{"compound": "CH4N2Se", "space_group": "P-42_1m", "method": "SevenNet-0+D3(BJ) (machine-learned potential)", "average volume per atom [Å3/atom]": 12.5}
{"compound": "MnCo2Pd9", "space_group": "P4/mmm", "method": "TM", "near-Fermi-level density of states (DOS, window half-width ≈ 0.4 eV) [states/eV per atom]": 1.121, "degree of spin polarisation around E_F [%]": -45.40, "largest local magnetic moment (spin contribution) [Bohr magnetons]": 3.883}
{"compound": "Ag2GeS3", "space_group": "Cmc21", "system": "+2.4% biaxial strain in the (100) plane, other dimensions held", "method": "DFT (PBEsol)", "calculated bandgap [eV]": 0.25, "expt.": "unstrained Ag2GeS3 (Cmc21): band gap 1.98 eV (optical absorption edge)"}
{"compound": "ordered Mg0.5Zn0.5O", "space_group": "P3m1", "system": "uniaxial strain ε = +3% along [11-20]", "method": "LDA+U", "conduction-band effective mass [mₑ]": 0.28}
{"compound": "D019 Ir3Mo", "method": "DFT-LDA", "near-Fermi-level density of states (DOS, window half-width ≈ 0.2 eV) [states/eV per atom]": 0.603}
{"compound": "CdIn2SiO6", "space_group": "R3", "system": "R3 order with 65% unlike pairs", "method": "HSE06 hybrid DFT", "crystal density [g/cc]": 7.036, "avg. NN distance r_NN [Å]": 1.910}
{"compound": "LaMg2Ba", "space_group": "Fm-3m", "method": "r2SCAN meta-GGA", "remark": "without LO-TO splitting", "highest Γ-point phonon frequency [cm^-1]": 177}
{"compound": "ordered Mg0.5Zn0.5Pt3", "space_group": "Fm-3m", "system": "-2.4% (111) biaxial strain, out-of-plane dimension fixed", "method": "HISS", "near-Fermi-level density of states (DOS, window half-width ≈ 0.2 eV) [states/eV per atom]": 0.560, "elastic strain energy [meV per atom]": 31.43, "⟨σ_∥⟩ (tension positive) [GPa]": -15.53}
{"compound": "Ni3AgCuGa3", "space_group": "Pmm2", "system": "+1.5% biaxial strain in the (100) plane", "method": "r2SCAN meta-GGA", "calculated bandgap [eV]": 0.00}
{"compound": "CsRbAgBi", "space_group": "Amm2", "method": "DFT (PBEsol)", "average volume per atom [Å3/atom]": 40.4}
{"compound": "Mg2PtPd3", "space_group": "Cmmm", "method": "r²SCAN+SOC", "near-Fermi-level density of states (DOS, window half-width ≈ 0.2 eV) [states/eV per atom]": 0.429}
{"compound": "GaSe2", "space_group": "P1", "method": "HSE06 hybrid DFT", "average volume per atom [Å3/atom]": 26.8}